When Zn₂SSe (space group P3m1) (at 1 GPa) is calculated with DFT (LDA), the calculated minimum direct energy gap is 1.630 eV. When KTlS (space group P3m1) is calculated with DFT (LDA), the hole effective mass (harmonic mean over directions) is 0.909 mₑ. We ran vdW-DF3-opt1 on Pt5SnP (space group P4/mmm) and found that its DOS within ~0.2 eV of E_F is 0.365 states/eV per atom. We ran HISS on wurtzite cadmium oxide (+1.5% (101̄0) biaxial strain) and found that its cell volume per atom is 16 Å³ per atom. When unstrained CdO (Fm-3m) is measured, the volume is 12.95 Å³/atom (diffraction). We ran MS-B86bl on C15b Laves phase MgSnCu₄ and found that its calculated energy gap is 0.0 eV. When CsScS₂O₈ (space group P3̄m1) is calculated with DFT-r2SCAN, the length of lattice vector a is 5.288 Å, the c lattice constant is 8.488 Å, the D_calc is 2.989 g/cc and the average nearest-neighbor distance is 1.666 Å. Experiment gives CsScS2O8 (trigonal, anhydrous alum type, P321) a density of 3.065 g/cm³ (293 K, pycnometry). When VRuAgAu (space group Pmmm) is calculated with OFR2 (remark: doubtful), the DOS within ~0.2 eV of E_F is 0.499 states/eV per atom, the average electron speed at the Fermi level is 2.994 10⁵ m/s, the spin polarisation in the vicinity of the Fermi level is 73.46 % and the largest local magnetic moment (spin contribution) is 1.454 μB. When MgScAlO₄ (space group Imma) is calculated with DFT-HSE06 (remark: without LO-TO splitting), the ω_max(Γ) is 700 cm^-1. Experimentally, MgScAlO4 (alloy, R-3m) has a highest zone-centre phonon of 840 cm⁻¹ (polarised Raman scattering). We ran DFT-HSE06 on HfWPtS6 (space group P3m1) (remark: doubtful: it includes the strain energy of another functional's geometry) and found that its formation energy from the elements is -0.8 eV/atom. We ran DFT-r2SCAN on In2BiP (space group P-4m2) and found that its maximum zone-centre phonon frequency ω_max of the modelled cell is 273.1 cm^-1 and its InP–InBi mixing energy (F4̄3m endmembers as reference) is 84.56 meV atom⁻¹. When La₃O₄Br (space group P4/mmm) is calculated with DFT-r2SCAN, the min. optical phonon freq. at Γ (imag. as negative) is 30.24 cm^-1, the average high-frequency dielectric constant is 4.076, the mean long-wavelength refractive index is 2.019 and the birefringence Δn (n_e − n_o) is -0.156. When Be₃MgS₃Se (space group P3m1) is calculated with DFT-HSE06, the calculated energy gap is 4.1 eV. When Cs₃Cu₃As₂ (space group R3̄m) is calculated with DFT-r2SCAN, the formation energy from the elements is -0.4 eV/atom. We ran DFT-HSE06 on Ta3Co5 (space group Cmmm) and found that its cell volume per atom is 13 Å³ per atom. When B3 beryllium selenide (-0.5% (001) biaxial strain) is calculated with DFT-PBEsol, the average high-frequency dielectric constant is 6.129, the mean long-wavelength refractive index is 2.476 and the birefringence Δn (n_e − n_o) is 0.008. In experiments on unstrained BeSe (F-43m), the electronic permittivity is 6.1. We ran DFT-r2SCAN on Sr3Al2SnGe (space group Imm2) and found that its length of lattice vector a is 4.366 Å, its cell parameter along the b axis is 4.928 Å, its c lattice constant is 19.61 Å, its D_calc is 4.000 g/cc and its average nearest-neighbor distance is 2.944 Å. When Mg2HgZn3Te6 (space group P3m1) is calculated with DFT-HSE06, the electron band mass is 0.12 mₑ. When MgB₂Se₂S₂ (space group Cm) is calculated with DFT-PBEsol, the isotropic aggregate V_S is 2.576 km/s and the elastic-constant Debye temperature T_D is 322.8 K. When Li₃NbV₂Co₃Al₃ (space group Imm2) is calculated with DFT-HSE06, the calculated energy gap is 0.9 eV. When La₄O₄TeS (space group Cmmm) is calculated with DFT-r2SCAN, the cell volume per atom is 21 Å³ per atom. When InAl₄As₄Sb (space group Imm2) is calculated with DFT-PBEsol, the bulk modulus is 64 GPa. When Hf2V3Co (space group R-3m) (-2% uniaxial strain along [11-20]) is calculated with HSEsol, the calculated energy gap is 0.0 eV. We ran r²SCAN+D4 on CaHOF (space group R3m) and found that its cell volume per atom is 14 Å³ per atom. When ScZrRhCu (space group F4̄3m) is calculated with PET-OMAD-S (machine-learned potential) (remark: without LO-TO splitting), the ω_max(Γ) is 232 cm^-1.